rock-salt TiC (Fm-3m) | DFT-PBEsol | density of states within about 0.4 eV of the Fermi energy 0.160 states/eV per atom | Voigt–Reuss–Hill shear modulus 187.6 GPa | Young's modulus (Voigt–Reuss–Hill average) 456.4 GPa | second-order elastic constant C11 553.2 GPa | second-order elastic constant C12 126.3 GPa | second-order elastic constant C44 172.0 GPa [measured: shear modulus = 186 GPa (face centered cubic), Young's modulus = 460 GPa (cubic, ceramic, approximate), C11 = 500 GPa (cubic, single crystal, 298 K), C12 = 113 GPa, C44 = 175 GPa (cubic, single crystal, 298 K)]